DFT results

Task: estimate the rVV10 result for 1T-vanadium disulfide.
Answer: lattice parameter a 3.243 angstrom and c 5.819 angstrom
Experiment gives VS2 (P-3m1) a = 3.23 Å.

Task: estimate the r²SCAN result for GeSi₂ [I4₁/amd].
Answer: lattice parameter a 3.898 angstrom and c 16.51 angstrom